Simulation summary

When Ca₄CTeI₂ (space group C2/m) is calculated with SevenNet-l3i5 (machine-learned potential), the lowest zone-centre optic mode frequency (negative when imaginary) is 44.33 cm-1.
When neutral V_Sn in ordered Sn₀.₁₂₅Ge₀.₈₇₅ (space group Amm2) (supercell of 32 atoms) is calculated with r²SCAN, the density of states within about 0.4 eV of the Fermi energy is 0.165 states/eV per atom.
We ran CHGNet 0.3.0 (machine-learned potential) on Mn3Sn (space group P63/mmc) and found that its cell volume per atom is 14.9 Å3/atom. In experiments on it, the volume is 15.77 Å³/atom (diffraction).
We ran GGA-PBE on Ni_Co in fcc Co (with 12.5% nickel) and found that its density of states within about 0.4 eV of the Fermi energy is 1.136 states/eV per atom, its electron spin polarization in an energy window around EF is -69.54 %, its net spin magnetization integrated over the cell is 12.03 μB and its largest local spin magnetic moment μ_spin is 1.656 μB.
We ran MACE-MPA-0 (machine-learned potential) on In₄Al₂B₂Sb₃As₅ (space group Amm2) and found that its bulk modulus B is 55 GPa.
We ran HSE06@PBE on the ordered In₀.₅Ga₀.₅S(1 0 0) surface (space group Pmn2₁) (t_film = 9.4 Å) and found that its E_vac − E_VBM is 6.25 eV.
When the (0 1 0) face of hafnium vanadium oxide HfVO₄ (space group Cmmm) (t_film = 13.3 Å) is calculated with GGA-PBE, the density of states within about 0.2 eV of the Fermi energy is 0.436 states/eV per atom and the largest local spin magnetic moment μ_spin is 1.132 μB.
We ran GGA-PBE on CaCu3Ti4O12 (space group Im-3) and found that its lattice parameter a is 7.454 angstrom. When it is measured, a = 7.39 Å (polycrystal, X-ray diffraction).
When the ThCr2Si2-type BaPd₂As₂(1 0 0) surface (t_film = 6.8 Å) is calculated with GGA-PBE, the average nearest-neighbour interatomic distance is 2.682 angstrom, the slab thickness between the outermost nuclei is 4.668 angstrom and the separation of the closest pair of atoms is 2.478 angstrom.
We ran r2SCAN+D3(BJ) on Ge_Bi in AgBiSCl₂ (space group Cmcm) (on 1 of 6 sublattice sites) and found that its calculated maximum gap around the Fermi energy is 1.358 eV and its calculated energy gap between occupied and unoccupied states is 0.000 eV.
When neutral V_Zn (site 2 of 2) in magnesium zinc oxide MgZn₂O₃ (space group P31m) (36-atom cell, μi = μi(pure element)) is calculated with GGA-PBEsol, the defect formation energy is 6.09 eV.
We ran rVV10 on the yttrium scandium aluminum nitride Y₂Sc₃AlN₆ (space group C2/m) and found that its calculated minimum direct band gap is 1.101 eV.
We ran r²SCAN on vanadium incorporated on the Sn sublattice in copper zinc tin sulfide Cu₂ZnSnS₄ (space group I4̄) (on 1 of 4 sublattice sites) and found that its energy of substitution is -1.20 eV.
When the (112̄0) face of gallium aluminum phosphide Ga₂AlP₃ (space group P3m1) (t_film = 7.7 Å) is calculated with GGA-PBEsol, the γ_surf is 0.90 J m-2.
We ran GGA-PBE on a neutral Ba vacancy in cubic BaZrO3 (space group Pm-3m) (40-atom cell) (remark: doubtful: the moment doesn't fit the electron count, so bands are partly filled on this k-mesh) and found that its net spin magnetization integrated over the cell is 0.667 μB and its largest local spin magnetic moment μ_spin is 0.033 μB.
When TiZrS₃Se (space group P3m1) is calculated with HSE, the calculated maximum gap around the Fermi energy is 0.451 eV and the calculated energy gap between occupied and unoccupied states is 0.451 eV.